{"compound": "barium lead arsenide BaPb2As2", "space_group": "R-3m", "method": "r2SCAN+rVV10", "E_f [eV per atom]": -0.70}
{"compound": "TaCo2B4", "space_group": "P-4m2", "method": "r²SCAN", "E_f [eV per atom]": -0.45}
{"compound": "hexagonal ditantalum nitride", "space_group": "P-31m", "method": "r²SCAN", "calculated density [g/cm^3]": 15.67, "energy above the convex hull of competing phases [meV per atom]": -111, "atomisation energy per atom [eV per atom]": 7.94, "total DOS at the Fermi energy [per eV per atom]": 0.29, "lab value": "Ta2N (P63/mmc): cohesive energy = 7.98 eV per atom (atomization enthalpy at 298 K, thermochemical cycle); Ta2N (phase not stated): density = 15.46 g/cm³ (300 K)"}
{"compound": "pyrochlore manganese pyroantimonate", "method": "r2SCAN+U", "calculated density [g/cm^3]": 5.89, "energy above the convex hull of competing phases [meV per atom]": 33}
{"compound": "cesium iron oxide CsFeO2", "space_group": "I-42d", "method": "HSE", "largest atom-resolved magnetic moment [μ_B]": 3.71, "saturation magnetic polarisation Js [T]": 0.00, "magnetic energy difference ΔE = E_other − EFM (lowest-energy other order) [meV per magnetic atom]": -334, "lab value": "CsFeO2 (Pbca): ordered moment = 3.9 μB (for Fe, neutron powder diffraction)"}
{"compound": "Ba2NiRhO6", "space_group": "Fm-3m", "method": "r2SCAN+U", "calculated density [g/cm^3]": 6.84, "energy above the convex hull of competing phases [meV per atom]": 17}
{"compound": "Mn5Co4B3", "space_group": "Amm2", "method": "r²SCAN", "theoretical band gap [eV]": 0.00}
{"compound": "lithium hafnium oxide Li8HfO6", "space_group": "R-3", "method": "r²SCAN", "average volume per atom [A^3/atom]": 8.8}
{"compound": "CsNi(SeH)Se", "space_group": "P21/m", "method": "r2SCAN+rVV10", "calculated density [g/cm^3]": 4.45, "energy above the convex hull of competing phases [meV per atom]": 94, "atomisation energy per atom [eV per atom]": 3.27}
{"compound": "cadmium iron fluoride CdFeF4", "space_group": "P2/c", "method": "r2SCAN+U", "average volume per atom [A^3/atom]": 13.2}
{"compound": "nickel vanadium nitride NiVN", "space_group": "P4/nmm", "method": "r²SCAN", "E_f [eV per atom]": -0.70}
{"compound": "thallium tantalum niobium sulfide Tl2TaNb2S6", "space_group": "R32", "method": "rev-vdW-DF2", "average volume per atom [A^3/atom]": 21.6}